Formula; Space group; System; Theory; Remark; Result; observed
rock-salt SrS; Fm-3m; at 4.5 GPa; DFT-LDA; -; computed smallest direct gap 2.608 eV; SrS (NaCl structure, Fm-3m) at ambient pressure: smallest direct gap = 4.83 eV (2 K, at X)
ScSbTe3; R3m; -; DFT-LDA; -; volume per atom 29.5 Å³ per atom; -
Hf4CN2; I-4m2; -; LAK; -; density of states N(E) averaged over approximately EF ± 0.2 eV 0.512 states/eV per atom; -
MnNiZn2; P4/mmm; -; GGA-PBEsol; -; magnetization M 0.67 μ_B/atom; -
Hg2WO4; C2/c; -; AM05; doubtful: it includes the strain energy of another functional's geometry; E_f -1.31 eV atom⁻¹; Hg2WO4 (phase not stated): formation enthalpy = -958 kJ/mol (298 K)
AgAu6Mg5; P3m1; -; GGA-PBEsol; -; "density ρ 10.82 g/cc; ⟨dNN⟩ 2.782 angstrom; lattice parameter along the a axis 3.034 angstrom; c lattice constant 27.18 angstrom; ⟨dNN⟩ (Mg site, 12-fold coordination) 2.971 angstrom"; -
Ta3NbO10; Pm; -; PBE0@PBE; -; computed smallest direct gap 4.906 eV; -
Ba2CdB6O12; R-3; -; HSE06@PBE; -; computed bandgap energy 6.01 eV; band gap = 4.59 eV (powder, UV-vis-NIR diffuse reflectance)
La2VAlO6; P4/mmm; -; GGA-PBE; -; "density of states N(E) averaged over approximately EF ± 0.2 eV 0.229 states/eV per atom; degree of spin polarisation around EF 84.27 %; maximum local spin moment 1.630 Bohr magnetons"; -
P; -; isolated sheet; GGA-PBEsol; -; ionization energy 4.93 eV; -
ZnSiN2; R3m; -; PET-OMat-S (machine-learned potential); -; "Voigt–Reuss–Hill shear modulus 91.35 GPa; E_VRH 230.5 GPa; C11 304.3 GPa; C12 100.2 GPa; C13 76.25 GPa; C33 335.9 GPa"; -
LuPO4; P6_422; -; GGA-PBEsol; -; volume per atom 13.6 Å³ per atom; LuPO4 (I41/amd): volume = 11.44 Å³/atom (298 K, diffraction)